At the PET-MAD-S 1.6 (machine-learned potential) level, tetragonal Au2GeS4Zn [I-42m, no. 121] shows a ΔHf of -0.31 eV/atom.
At the r²SCAN+rVV10 level, rhombohedral barium ruthenium nitride (BaRuN2) [R3m, no. 160] (remark: doubtful: it includes the strain energy of another functional's geometry) shows a ΔHf of 0.19 eV/atom.
According to PBE+D3, monoclinic Ga8S2Se3Te3 [Cm, no. 8] (remark: doubtful: it includes the strain energy of another functional's geometry) has a ΔHf of -0.57 eV/atom.
At the PET-MAD-S 1.6 (machine-learned potential) level, monoclinic W3Ta5 intermetallic [P2/m, no. 10] shows a ΔHf of -0.07 eV/atom.
According to r2SCAN, hexagonal tungsten sulfide (WS3) [P6/mmm, no. 191] (remark: doubtful: it includes the strain energy of another functional's geometry) has a ΔHf of -0.06 eV/atom.
According to PBE+D3(BJ), orthorhombic AsB4N3 [Imm2, no. 44] has a ΔHf of -0.23 eV/atom.
At the PBE level, trigonal C3SiSn4 [P3m1, no. 156] (remark: doubtful: it includes the strain energy of another functional's geometry) shows a ΔHf of 1.08 eV/atom.
At the MACE-MPA-0 (machine-learned potential) level, InGaSe3 [R32] shows a ΔHf of -0.40 eV/atom.
At the MACE-MPA-0 (machine-learned potential) level, tetragonal BaCaGe2O6 [P4/mmm, no. 123] shows a ΔHf of -2.26 eV/atom.
According to AM05, tetragonal As2In3Sb [I-4m2, no. 119] has a ΔHf of -0.15 eV/atom.
At the r2SCAN level, monoclinic CO6Si2 [C2, no. 5] (remark: doubtful: it includes the strain energy of another functional's geometry) shows a ΔHf of -2.32 eV/atom.
According to revPBE, monoclinic Pb6SSe5 [C2/m, no. 12] (remark: doubtful: it includes the strain energy of another functional's geometry) has a ΔHf of -0.52 eV/atom.
At the MACE-MPA-0 (machine-learned potential) level, FeRhNi2 [F-43m] shows a ΔHf of 0.05 eV/atom.
At the PBE level, W3MoO12 [P4] shows a ΔHf of -2.19 eV/atom.
According to PET-OMAD-S (machine-learned potential), Y2AuP3 [P-6m2] has a ΔHf of -0.83 eV/atom.
At the PET-OMAD-S (machine-learned potential) level, SnSi5 [Imm2] shows a ΔHf of 0.07 eV/atom.
According to MACE-MPA-0 (machine-learned potential), tetragonal lead tin sulfide (PbSn4S5) [I4/mmm, no. 139] has a ΔHf of -0.43 eV/atom.
At the PBEsol level, cubic scandium iodide (ScI2) [Fm-3m, no. 225] shows a ΔHf of -0.99 eV/atom.
At the LDA level, tetragonal B12LaSi [P4/mmm, no. 123] (remark: doubtful: it includes the strain energy of another functional's geometry) shows a ΔHf of -0.03 eV/atom.
At the r2SCAN level, trigonal indium aluminum antimonide (In3Al5Sb8) [P3m1, no. 156] shows a ΔHf of -0.22 eV/atom.
At the PBE level, Rb2MoO4 [Fd-3m] shows a ΔHf of -2.15 eV/atom. In the lab, Rb2MoO4 (C2/m) shows a formation enthalpy of -1493.7 kJ/mol, or -2.2116 eV/atom.
According to MACE-MPA-0 (machine-learned potential), monoclinic platinum iridium nickel silicide (Pt2IrNiSi4) [Pm, no. 6] has a ΔHf of -0.66 eV/atom.
At the PBEsol level, hexagonal tungsten carbide (WC) [P6_3mc, no. 186] shows a ΔHf of 0.48 eV/atom. Experiment gives WC (P-6m2) a formation enthalpy of -0.208 eV per atom (at 298 K, by combustion calorimetry).
At the PET-OMat-S (machine-learned potential) level, rhombohedral AsGa5Sb4 [R3m, no. 160] shows a ΔHf of -0.16 eV/atom.